Formula  Symmetry  System  Method  Calculated direct band gap [eV]  expt.
V2O5  P-1, No. 2  (100) in-plane biaxial strain of +3%  r2SCAN+rVV10  1.879  unstrained V2O5 (Pmmn): smallest direct gap = 2.3 eV (powder, diffuse reflectance)
AlGa2As3  P3m1, No. 156  -  AM05  0.501  -
spinel Al2CdSe4  -  -  PBEsol+D3(BJ)  1.187  Al2CdSe4 (I-4): band gap = 2.95 eV (single crystal, 295 K, transmittance and reflectance)
LaAgO2  P63/mmc  -  GW (G0W0 from PBE)  4.220  -
Mo4SSe3Te4  Pm, No. 6  under uniaxial strain of -2.4% in the [010] direction  HSE06@PBE  1.332  -
ZrHfSiGeO8  I-4, No. 82  -  PBE  4.196  -
TaYBr7Cl  P1, No. 1  ε_biax = +2.4% in the (100) plane, all other strains zero  PBE+D3(BJ)  1.534  -
TiO2  P3221  -  HSE06  4.956  TiO2 (anatase, I41/amd): smallest direct gap = 3.5 eV
In3P2As  Imm2, No. 44  -  r2SCAN  0.679  -
cubic perovskite TiPbO3  -  under 4 GPa  PBEsol  1.503  -
Li2Na2OSe  R-3m, No. 166  -  HSE06@PBE  2.185  -
1T-SnSe2  P-3m1, No. 164  under 3 GPa  HSE06  1.697  SnSe2 (CdI2 type, P-3m1) at ambient pressure: smallest direct gap = 1.97 eV (single crystal, 77 K, allowed direct transitions, optical absorption edge)
NaYAsBr  R3m  at 4 GPa  GW (G0W0 from PBE)  2.812  -
Al3YO6  R3, No. 146  -  mBJ  6.767  -
ZrHfSi2O8  I-4m2, No. 119  (001) in-plane biaxial strain of +3%  optB88-vdW  4.596  -
ZrSiC2  P63mc, No. 186  -  r2SCAN  1.179  -